According to r2SCAN+U+rVV10, LiMnVI6 [P312] has a volume of 32.6 Å³ per atom. According to PBE, orthorhombic cesium palladium fluoride CsPd2F5 [Imma, #74] has a volume of 18.3 Å³ per atom. In the lab, it shows a volume of 17.03 Å³/atom (diffraction). At the PBE level, BaCeTi2O6 [P4/mmm] shows a volume of 12.6 Å³ per atom. At the r2SCAN+rVV10 level, Tl5Te3 [I4/mcm] shows a volume of 31.7 Å³ per atom. When Tl5Te3 (I4/mcm) is measured, the volume is 31.44 Å³/atom (diffraction). At the r2SCAN+D4 level, orthorhombic antimony trifluoride [Ama2, #40] shows a volume of 15.9 Å³ per atom. Experiment gives it a volume of 16.76 Å³/atom (diffraction). According to r2SCAN+rVV10, PbEuS2 [P4/mmm] has a volume of 25.8 Å³ per atom. At the PBE level, monoclinic scandium manganese silicide Sc5MnSi4 [C2/m, #12] shows a volume of 18.2 Å³ per atom. According to r2SCAN, Sc3NiCuSi [P21/m] (no spin) has a volume of 17.6 Å³ per atom.